First-principles data

formula	space group	case	method	remark	result	lab value
Si₂GeO₆	C2, #5	under biaxial strain of +1.5% in the (001) plane	HSE06@PBE	-	theoretical band gap 6.42 eV	-
Al5P3Sb2	R3m	-	SCAN	-	mean atomic volume 23.7 Å^3/atom	-
MgMnO₂	I4₁/amd, #141	-	PBE+U	-	ΔE_f -2.51 eV/atom	-
rock-salt BN	-	-	PET-OMat-S (machine-learned potential)	doubtful: it includes the strain energy of another functional's geometry	ΔE_f 0.52 eV/atom	BN (hexagonal, P63/mmc): formation enthalpy -60.2 kcal/mol (298 K, fluorine combustion calorimetry)
InAl2AsBi2	Cm	-	DFT (r2SCAN)	-	unit-cell parameter a 14.65 Å; lattice constant b 4.401 Å; lattice parameter c 6.262 Å; theoretical density 6.000 g/cc; mean nearest-neighbour distance 2.603 Å; β angle of the conventional unit cell 114.9 °	-
Al₂PAs	R3m, #160	+2% biaxial (0001) strain at constant perpendicular cell length	GW (G0W0 from PBE)	-	theoretical band gap 2.12 eV	-
Rb₂Ag₂SiGeO₆	C2, #5	at the lattice parameters of K₂Ag₂SiGeO₆	DFT-PBEsol	-	theoretical min. direct gap 1.483 eV	-
cubic BaZrO₃	Pm-3m, #221	-	PET-OMAD-S (machine-learned potential)	without LO-TO splitting	highest phonon wavenumber at q = 0 (without LO–TO splitting) 484 cm^-1	highest zone-centre phonon 516 cm⁻¹ (cubic perovskite, single crystal, infrared reflectivity with Kramers-Kronig analysis)
Pb2Ga2Te5	Cm	-	DFT-PBE	doubtful: it includes the strain energy of another functional's geometry	ΔE_f -0.21 eV/atom	-
MoSSe	P-6m2, #187	under biaxial strain of -0.8% in the (0001) plane	GW (G0W0 from PBE)	doubtful	theoretical band gap 1.16 eV	MoSSe (P3m1): band gap 1.96 eV (film, 1 layer, 13 K, scanning tunnelling spectroscopy)
Cu₃Zn₂	R-3m, #166	under biaxial strain of +3% in the (0001) plane	DFT-PBE	-	theoretical band gap 0.00 eV	-
RbOH	Cmcm, #63	under biaxial strain of +1% in the (001) plane	PBE0@PBE	-	theoretical band gap 5.29 eV	-
Pb₂BiNbO₆	Pmm2, #25	-	LAK	doubtful	direction-averaged hole mass m_h (harmonic mean) 1.453 m_0	-
Ge₂As₂O₅	P-3m1, #164	at the lattice parameters of Ge₂Sb₂O₅	rev-vdW-DF2	doubtful	DOS within ~0.2 eV of E_F 0.097 states/eV per atom	-
Al₂B₃N₅	C2, #5	-	DFT-PBEsol	-	shortest Al–neighbor distance in the first coordination shell 1.838 Å; maximum first-shell Al–neighbour separation r_max 1.865 Å	-
In₄Ga₃As₇	R3m, #160	-	SevenNet-l3i5+D3(BJ) (machine-learned potential)	without LO-TO splitting	highest phonon wavenumber at q = 0 (without LO–TO splitting) 237 cm^-1	-
GaAlP₂	P-4m2, #115	+3% [100] uniaxial strain, lateral dimensions fixed	DFT-PBEsol	-	lowest optical-branch frequency at the BZ center (negative for an imaginary mode) 120.9 cm^-1; average electronic part of the relative permittivity 9.629	-
Pb₆SeTe₅	C2/m, #12	-	DFT-PBE	-	shortest Te–neighbor distance in the first coordination shell 3.252 Å; maximum first-shell Te–neighbour separation r_max 3.295 Å	-
cubic Sr₂NiMoO₆	-	strained +1.5% in shear between [001] and [110]	DFT-PBEsol	doubtful	largest atomic spin magnetic moment 1.553 Bohr magnetons; strain energy 0.653 meV atom⁻¹	unstrained Sr2NiMoO6 (I4/m): ordered moment 1.92 μB (for Ni, 2 K, neutron powder diffraction)
Pd₂CuIn	P3m1, #156	at the lattice parameters of Ag₂CuIn	DFT-PBEsol	doubtful	DOS within ~0.4 eV of E_F 0.766 states/eV per atom	-
zinkosite (ZnSO₄)	-	-1.6% axial strain in the [010] direction	HSE06@PBE	doubtful: the cell may not be fully relaxed	theoretical band gap 6.16 eV	-
In2AlSb3	P3m1	-	SevenNet-l3i5+D3(BJ) (machine-learned potential)	-	C44 11.32 GPa; ν (Hill average) 0.365; empirical Vickers hardness estimate 1.991 GPa; polycrystalline longitudinal sound velocity 3.443 km s⁻¹; v_t (polycrystal) 1.589 km s⁻¹; Θ_D (elastic) 166.2 K	-
Ba₂AlTaO₆	P4/mmm, #123	-	revTPSS	doubtful	CBM effective mass 0.41 m_0	-
Pb₂MoO₅	C2/m, #12	+1% axial strain in the [100] direction	optB88-vdW	-	strain energy 0.333 meV atom⁻¹; tension-positive uniaxial stress 0.387 GPa	-